First-principles data

[PBEsol] Fe4PtNi (Pmmm), (110) surface, 6.2 Å film (remark: doubtful): electronic DOS in a window of about ±0.2 eV centered on the Fermi energy = 1.195 states/eV per atom, spin polarisation of the electronic states near the Fermi level = -73.97 %
[HSE06] LaPtGe2 (Cmcm), (001) surface, 8.8 Å film: electronic DOS in a window of about ±0.2 eV centered on the Fermi energy = 0.332 states/eV per atom
[optB88-vdW] (100)-oriented CaIrNiP2 surface (I-4m2), slab thickness = 5.9 Å: electronic DOS in a window of about ±0.2 eV centered on the Fermi energy = 0.584 states/eV per atom
[N12] Ag3Cu, (110) film, about 8 Å thick ({100} on the underlying cubic axes), with Au for the outermost Ag (remark: doubtful): electronic DOS in a window of about ±0.2 eV centered on the Fermi energy = 0.338 states/eV per atom
[PBEsol] Pd6AuZn2, (010)-oriented film, film thickness ca. 11 Å, Miller indices {001} in the underlying tetragonal lattice, Cu substitution at the outermost Pd positions: electronic DOS in a window of about ±0.2 eV centered on the Fermi energy = 0.377 states/eV per atom
[LDA (VWN)] (110)-oriented NbRu2Fe surface (P4/mmm), slab thickness = 6.6 Å: electronic DOS in a window of about ±0.2 eV centered on the Fermi energy = 1.094 states/eV per atom, spin polarisation of the electronic states near the Fermi level = -4.91 %, maximum spin magnetic moment on a single atom = 2.808 μ_B
[HSE06] D03 Fe3Ge: electronic DOS in a window of about ±0.2 eV centered on the Fermi energy = 0.711 states/eV per atom, spin polarisation of the electronic states near the Fermi level = -68.99 %, maximum spin magnetic moment on a single atom = 2.916 μ_B; vs measured: Fe3Ge (Pm-3m): ordered moment = 2.2 μB (for Fe, by magnetisation measurements)
[PBEsol] (100)-oriented SrAuZn3 surface (I4mm), slab thickness = 4.3 Å (remark: doubtful): electronic DOS in a window of about ±0.2 eV centered on the Fermi energy = 0.396 states/eV per atom
[PBEsol] (110)-oriented Ti3Pt5 surface (P4/mmm), slab thickness = 9.3 Å: electronic DOS in a window of about ±0.2 eV centered on the Fermi energy = 0.700 states/eV per atom
[r²SCAN] (10-10)-oriented CaHgSn surface (P63mc), slab thickness = 16.6 Å: electronic DOS in a window of about ±0.2 eV centered on the Fermi energy = 0.311 states/eV per atom
[MVS] PdAu4In (C2/m), (100) surface, 17.4 Å film: electronic DOS in a window of about ±0.2 eV centered on the Fermi energy = 0.340 states/eV per atom
[TM] (100)-oriented BaNi2Si surface (Pmmn), slab thickness = 10.0 Å: electronic DOS in a window of about ±0.2 eV centered on the Fermi energy = 0.623 states/eV per atom
[HSE06] Pd4Ag3Ga (I4/mmm), (100) surface, 6.2 Å film: electronic DOS in a window of about ±0.2 eV centered on the Fermi energy = 0.206 states/eV per atom
[PBEsol] CoTi2S4 (C2/m), (001) surface, 5.1 Å film: electronic DOS in a window of about ±0.2 eV centered on the Fermi energy = 0.458 states/eV per atom
[SG4] (100)-oriented Au4Ag5In surface (C2/m), slab thickness = 21.7 Å (remark: doubtful): electronic DOS in a window of about ±0.2 eV centered on the Fermi energy = 0.255 states/eV per atom
[PBEsol] CrCoPt2 (I4/mmm) (remark: not the ground state): electronic DOS in a window of about ±0.2 eV centered on the Fermi energy = 1.147 states/eV per atom, average Fermi velocity = 2.616 10⁵ m/s, spin polarisation of the electronic states near the Fermi level = 8.45 %, maximum spin magnetic moment on a single atom = 1.531 μ_B
[HSE06] (11-20)-oriented AuPd2InSn2 surface (P-3m1), slab thickness = 4.6 Å: electronic DOS in a window of about ±0.2 eV centered on the Fermi energy = 0.339 states/eV per atom
[LDA] (100)-oriented LuCuCoP2 surface (I-4m2), slab thickness = 7.5 Å: electronic DOS in a window of about ±0.2 eV centered on the Fermi energy = 0.537 states/eV per atom
[WC] TiCo3, (0001)-oriented film, approx. thickness 8 Å, Mn instead of the outermost Ti: electronic DOS in a window of about ±0.2 eV centered on the Fermi energy = 1.275 states/eV per atom, spin polarisation of the electronic states near the Fermi level = -10.63 %, maximum spin magnetic moment on a single atom = 2.001 μ_B
[rev-vdW-DF2] (110)-oriented Sr2PdAg surface (Fm-3m), slab thickness = 13.2 Å (remark: doubtful): electronic DOS in a window of about ±0.2 eV centered on the Fermi energy = 0.522 states/eV per atom
[PBEsol] RaCrS2 (P4/nmm): electronic DOS in a window of about ±0.2 eV centered on the Fermi energy = 0.142 states/eV per atom, spin polarisation of the electronic states near the Fermi level = 71.49 %, isotropic shear modulus μ (Hill approximation) = 29.81 GPa, Young's modulus E in the Hill approximation = 76.02 GPa, elastic stiffness constant C11 = 112.7 GPa, elastic stiffness constant C12 = 53.90 GPa
[HSE06] Hf2S3 (C2/m): electronic DOS in a window of about ±0.2 eV centered on the Fermi energy = 0.342 states/eV per atom
[HSE06] (100)-oriented MoAlSb surface (I4mm), slab thickness = 5.2 Å: electronic DOS in a window of about ±0.2 eV centered on the Fermi energy = 0.412 states/eV per atom
[HSE06] (110)-oriented Sc5Pd4Al surface (P4/mmm), slab thickness = 4.6 Å (remark: doubtful): electronic DOS in a window of about ±0.2 eV centered on the Fermi energy = 0.560 states/eV per atom